First-principles data

HfTe2 [P63mc] was studied in DFT-r2SCAN (remark: doubtful: it includes the strain energy of another functional's geometry), where its formation energy equals -0.99 eV/atom.
Ba2Ag2HfS5 [No. 12] was studied in r2SCAN+rVV10, where its formation energy equals -1.65 eV/atom.
Measurements on RuAl (Pm-3m) find a bulk modulus of 208 GPa (polycrystal, experimental column of Table 8). CsCl-type RuAl was studied in DFT-PBEsol, where its bulk modulus equals 221 GPa.
BaSn [No. 194] was studied in mBEEF (remark: doubtful), where its density of states within about 0.2 eV of the Fermi level equals 0.936 states/eV per atom and its mean Fermi velocity equals 4.354 10⁵ m/s.
Hf2PdAs4 [P-4m2] (+1.5% shear strain between [110] and [001]) was studied in DFT-PBEsol, where its density of states within about 0.2 eV of the Fermi level equals 0.333 states/eV per atom, its energy relative to the unstrained cell equals 0.825 meV/atom and its shear stress equals 0.974 GPa.
Mg2Cd2TeSe3 [No. 8] was studied in PET-OMAD-S (machine-learned potential), where its formation energy equals -0.81 eV/atom.
When BiNbO4 (P-1) is measured, the volume is 13.55 Å³/atom (diffraction). BiNbO4 [No. 36] was studied in DFT-r2SCAN, where its volume equals 13.9 Å³/atom.
Within DFT-r2SCAN, Pd2CuSn [No. 59] is found to have a density of states within about 0.2 eV of the Fermi level of 0.385 states/eV per atom and an energy relative to the Pmma structure of -61.51 meV/atom.